crystal  space group  case  experimental value  theory  remark  result
SnPtSe4  P2/c  -  -  rev-vdW-DF2  -  average volume per atom 24.0 Å³ per atom
Ba3Bi2O6  I4/mmm  -  -  GGA-PBEsol  -  mass density 7.328 g/cc; average distance from each atom to its closest neighbor 2.314 Å; unit-cell edge length a 4.555 Å; c-axis length 20.23 Å; ⟨dNN⟩ (Bi site, 5-fold coordination) 2.244 Å
Ga2AlN3  P3m1  -  -  MACE-MPA-0 (machine-learned potential)  -  average volume per atom 11.3 Å³ per atom
Ga2AlNSb2  #119  +2% biaxial strain in the (110) plane  -  LDA  -  mean density of states in a window of roughly ±0.2 eV centred on EF 0.358 states/eV per atom
CaCdCo4O8  F-43m  -  -  CHGNet 0.3.0 (machine-learned potential)  without LO-TO splitting  maximum zone-center phonon frequency (no LO-TO splitting) 605 cm-1
CdPbSe2  P4mm  at 2 GPa  -  rev-vdW-DF2  -  average volume per atom 25.6 Å³ per atom
Li2NbSe2  P-4m2  +0.8% biaxial strain in the (001) plane  -  rSCAN  -  mean density of states in a window of roughly ±0.2 eV centred on EF 0.710 states/eV per atom; E_strained − E_unstrained 0.672 meV/atom; half-trace of the in-plane stress tensor (compression negative) 0.524 GPa
CoCl2  -  sheet, -1.5% uniaxial strain along a shortest lattice vector  -  GGA-PBE  -  net magnetization 1.00 μB/atom
CsInMoWO8  #156  -  -  GGA-PBE  -  ΔHf -2.06 eV atom⁻¹
sodium peroxide  #194  -  -  MACE-MPA-0 (machine-learned potential)  -  energy relative to the P-62m phase 419.3 meV/atom
SrSeO4  F-43m  -  SrSeO4 (monoclinic, P21/c): density 4.23 g/cm³  GGA-PBEsol  -  mass density 3.698 g/cc; average distance from each atom to its closest neighbor 1.889 Å; unit-cell edge length a 7.454 Å; ⟨dNN⟩ (Sr site, 12-fold coordination) 3.084 Å
silver telluride  #64  -  -  LDA  doubtful: it includes the strain energy of another functional's geometry  energy relative to the P21/c phase 77.37 meV/atom
Rb2NaSbCl6  #225  on the lattice of Rb2CuSbCl6  -  r²SCAN  -  computed Eg (direct) 3.579 eV
GeHf2O6  #21  +0.5% biaxial strain in the (100) plane  -  GGA-PBE  -  computed band-gap energy 4.34 eV
Sr2TiMnO6  #123  -1.6% biaxial strain in the (001) plane  -  GGA-PBE  not the ground state  average volume per atom 11.5 Å³ per atom
Sc2InGaO6  #1  P1 order with 57% unlike pairs  -  GGA-PBE  -  maximum phonon frequency at Γ (simulation cell) 663.2 cm-1; direction-averaged hole mass mh (harmonic mean) 2.620 m_0
MgZn2O3  #156  -  -  SevenNet-0 (machine-learned potential)  -  average volume per atom 12.3 Å³ per atom
NiAs-type chromium antimonide  -  +2.4% biaxial strain in the (10-10) plane  -  WC  -  net magnetization 1.41 μB/atom
SnSSe  P3m1  -0.8% biaxial strain in the (0001) plane  -  PBE+D3(BJ)  -  me* 0.30 m_0
Gd2TiN3  Immm  -  -  GGA-PBEsol  -  average volume per atom 12.8 Å³ per atom
columbite-type tin dioxide  -  -  SnO2 (P42/mnm): volume 11.91 Å³/atom (diffraction)  GGA-PBEsol  -  average volume per atom 12.0 Å³ per atom
BaSrPb2O6  #44  -  -  GGA-PBEsol  -  maximum distance from O to its first-shell neighbors 2.194 Å
In2Ga2Sb3As  #160  -  -  PET-OMat-S (machine-learned potential)  -  elastic modulus C44 20.21 GPa; polycrystalline Poisson's ratio ν (Hill average) 0.270; Vickers hardness HV from an empirical formula 3.460 GPa; longitudinal wave velocity of the polycrystalline aggregate 3.695 km/s; polycrystalline transverse sound velocity 2.074 km/s; Debye temperature ΘD from the average sound velocity 217.5 K
barium orthotitanate  #139  -  Ba2TiO4 (P21/c): volume 17.61 Å³/atom (diffraction)  PW91  -  average volume per atom 15.6 Å³ per atom